First-principles data

With LDA, we obtain for Mg2AsBiO6 (R3) (at the lattice parameters of Mg2ScBiO6) a hole conductivity effective mass (directional harmonic mean) of 2.598 m₀. Calculations on BaAl2HfO6 (R32) with PBEsol yield a hole conductivity effective mass (directional harmonic mean) of 1.041 m₀. With HSE06, we obtain for Sn2Cr3S8 (C2/m) a calculated band gap of 0.00 eV. Calculations on Ta2O5 (C2/m) with TPSS yield a volume of 18.6 Å3/atom. Experimentally, Ta2O5 (Pmmm) has a volume of 12.73 Å³/atom (diffraction). With TASK, we obtain for C2H7ClN4O5 (P21/c) (at 2 GPa) a calculated Eg (direct) of 6.068 eV. Calculations on Ag2UO4 (I4/mmm) with SevenNet-0 (machine-learned potential) yield a lowest Γ-point phonon frequency excluding acoustic modes (imaginary reported as negative) of -30.44 cm^-1. Calculations on AgCdSbS4 (C2) (C2 order) with r2SCAN+D3(BJ) (remark: doubtful: it includes the strain energy of another functional's geometry) yield a formation energy of -0.19 eV/atom. Calculations on ordered Zn0.5Hg0.5SiP2 (I-4) with HISS yield a calculated Eg (direct) of 2.498 eV and a hole conductivity effective mass (directional harmonic mean) of 0.555 m₀. Calculations on ordered Sc2In0.5Ga0.5C (R-3m) with PBEsol yield a B0 of 90 GPa. With MEAM (force field), we obtain for Co2Ni3Al3 (Amm2) a volume of 11.8 Å3/atom. Calculations on cubic SnTe (uniaxial ε_[111] = +1.5%, ε⊥ = 0) with PBEsol yield a calculated band gap of 0.00 eV. Experimentally, unstrained SnTe (Fm-3m) has a band gap of 0.2 eV. Calculations on Ga3Al5N7P (P3m1) with PBEsol yield a volume of 11.7 Å3/atom. With HSE06, we obtain for Pb7Bi2 (P-31m) (biaxially strained by -2.4% in the (0001) plane, cell otherwise fixed) (remark: doubtful: the k-mesh, or the interpolation on it, may be too coarse) a DOS within ~0.2 eV of EF of 0.562 states/eV per atom, an energy relative to the unstrained structure of 13.05 meV per atom and a mean in-plane stress σ∥ (positive = tensile) of -2.792 GPa. With PBEsol, we obtain for MnFe2Ni2Ir7 (Cmm2) a volume of 12.8 Å3/atom. Calculations on Bi4As2Se3 (P-3m1) (-1.5% axial strain in the [1-100] direction) with HSE06+D3 yield a volume of 27.7 Å3/atom. With MACE-MPA-0 (machine-learned potential), we obtain for TaP (I41md) (-1.5% biaxial strain in the (100) plane) an energy relative to the unstrained structure of 8.819 meV per atom and a mean in-plane stress σ∥ (positive = tensile) of -6.209 GPa. With PET-OMat-S (machine-learned potential), we obtain for EuAg2Ga2 (I4/mmm) (remark: without LO-TO splitting) a top zone-centre optical mode of 192 cm^-1. Calculations on γ-TaNO (ε_biax = +0.8% in the (100) plane) with HSE06 yield a calculated band gap of 3.28 eV. Experiment gives unstrained TaNO (C2/m) a band gap of 2.03 eV (powder, optical). With HSE06+D3, we obtain for He (Im-3m) (at 1.5 GPa) a calculated Eg (direct) of 21.76 eV. Calculations on Ru2FeAl (Fm-3m) (ε_biax = +1.6% in the (110) plane) with r2SCAN (remark: not the ground state) yield a DOS within ~0.2 eV of EF of 0.730 states/eV per atom, a ⟨vF⟩ of 3.445 10⁵ m/s, a near-EF spin polarization of 59.38 %, a maximum site-projected spin moment of 3.079 μB, an element-resolved orbital moment for the most magnetic element of 0.064 μB and an energy relative to the unstrained structure of 9.516 meV per atom. Calculations on Ni7AgIn4 (Imm2) with MACE-MPA-0 (machine-learned potential) yield a formation energy of 0.02 eV/atom. Calculations on Mn4SiC2As (P-6m2) with HSE06 (remark: not the ground state) yield a magnetic moment of 1.68 Bohr magnetons per atom. With AM05, we obtain for ordered In1.5Al0.5NAs (Cm) (remark: doubtful: it includes the strain energy of another functional's geometry) a formation energy of -0.12 eV/atom. Calculations on Na2TiWN4 (I-4) with PBEsol yield a Hill shear modulus of 35.73 GPa, a VRH-averaged elastic modulus E of 91.77 GPa, an elastic constant C11 of 125.1 GPa, an elastic constant C12 of 35.33 GPa and an elastic constant C13 of 56.42 GPa.